Simulation summary

Within PBEsol, tetragonal TiCoNi2 in P4/mmm, no. 123 (on the lattice of TiNi2Pd) is found to have a B_0 of 131 GPa.

MnFe3Pt12 in Im-3m was studied in r2SCAN (remark: not the ground state), where its formation enthalpy equals -0.4 eV per atom.

Within PET-OMat-S (machine-learned potential), cubic AuGeSb in F-43m, no. 216 (remark: without LO-TO splitting) is found to have a highest Γ-point phonon frequency of 101 1/cm.

Within EAM (force field), Co2Cu2Ni in P-1 (P-1 order with 61% unlike pairs) is found to have a B_0 of 155 GPa.

C2H8MgN2O4Te2 in P21/c (at 8 GPa) was studied in rVV10, where its volume per atom equals 11 Å³ per atom.

Within HSE06, hexagonal Ti4InN2S in P-6m2, no. 187 (+1.2% biaxial strain in the (11-20) plane) is found to have a volume per atom of 13 Å³ per atom.

Within PBEsol, tetragonal BAl4P4As in I-4, no. 82 (remark: without LO-TO splitting) is found to have a highest Γ-point phonon frequency of 629 1/cm.

Within HSE06+D3, triclinic C10H9N3 in P-1, no. 2 (at 1.5 GPa) is found to have a lattice parameter a of 7.352 Å, a cell length b of 7.778 Å, a c of 8.165 Å, a crystallographic density D_x of 1.429 g/cm³, an average nearest-neighbor distance ⟨d_NN⟩ of 1.149 Å and a d_min(N–first shell) of 1.157 Å. Measurements on C10H9N3 (P-1) find a = 8.008, b = 8.161, c = 8.197 Å (single crystal, 200 K, single-crystal X-ray diffraction, on the paper's own axes).

cubic La6LuGaO in F-43m, no. 216 was studied in PBEsol, where its calculated bandgap energy equals 0.0 eV.

Within rVV10, monoclinic C20H14S2 in P2_1/c, no. 14 is found to have a direction-averaged hole mass m_h (harmonic mean) of 2.294 m0.

orthorhombic Sb4N6Se in Pnnm, no. 58 was studied in r2SCAN, where its direction-averaged hole mass m_h (harmonic mean) equals 1.847 m0.

monoclinic SrCaTeO5 in Cm, no. 8 was studied in MS1, where its effective mass of electrons equals 0.62 m0.

monoclinic Ni7PtAl4 in Pm, no. 6 was studied in LDA, where its electronic DOS in a window of about ±0.4 eV centered on the Fermi energy equals 0.579 states/eV per atom.

hexagonal Ga2GeN in P6_3/mmc, no. 194 (at 9 GPa) was studied in r2SCAN, where its volume per atom equals 13 Å³ per atom.

Within LDA (VWN)+SOC, tetragonal Sc3Ir2Zn in P4/mmm, no. 123 is found to have an electronic DOS in a window of about ±0.2 eV centered on the Fermi energy of 0.408 states/eV per atom.

Within r2SCAN, orthorhombic ScPO4 in Cmcm, no. 63 is found to have a G_H of 65.43 GPa, a modulus of elasticity (Hill average) of 161.8 GPa, a Voigt-Reuss-Hill Poisson ratio ν_VRH of 0.237, a speed of sound (longitudinal, polycrystalline) of 7.605 km/s and a transverse acoustic velocity v_T in polycrystalline form of 4.466 km/s.

monoclinic SnSiSSe3 in P2_1/m, no. 11 was studied in HSE06+D3, where its mean Si-site bond distance (CN = 6) equals 2.447 Å.

Within r2SCAN, trigonal Ac2NOCl in P3m1, no. 156 (remark: without LO-TO splitting) is found to have a highest Γ-point phonon frequency of 490 1/cm.

Within EAM (force field), Au4Cu in I4/mmm is found to have a lowest optical-branch frequency at the BZ center (negative for an imaginary mode) of 51.62 1/cm.

Within r2SCAN, Ni3AgCuGa3 in Pmm2 (+1.5% biaxial strain in the (100) plane) is found to have a lattice parameter a of 2.694 Å, a cell length b of 7.473 Å, a c of 5.241 Å, a crystallographic density D_x of 8.760 g/cm³, an average nearest-neighbor distance ⟨d_NN⟩ of 2.469 Å and a d_min(Ga–first shell) of 2.439 Å.

Within BEEF-vdW, tetragonal TiMn in P4/nmm, no. 129 (remark: doubtful: it relaxed to a cell whose proportions differ from the given one's by over 8%) is found to have a volume per atom of 14 Å³ per atom.

Within MS-PBEl, cubic AgInSn in F-43m, no. 216 is found to have an electronic DOS in a window of about ±0.2 eV centered on the Fermi energy of 0.381 states/eV per atom and an avg. Fermi velocity v_F of 11.84 10⁵ m/s.

Within PET-OMat-S (machine-learned potential), rhombohedral CoSnO3 in R-3, no. 148 (-1% uniaxial strain along [0001]) is found to have an energy relative to the unstrained structure of 0.542 meV atom⁻¹ and a σ_uniaxial (tensile > 0) of -1.461 GPa.

Within WC, cubic Hf3Sn in Pm-3n, no. 223 is found to have an electronic DOS in a window of about ±0.2 eV centered on the Fermi energy of 1.218 states/eV per atom.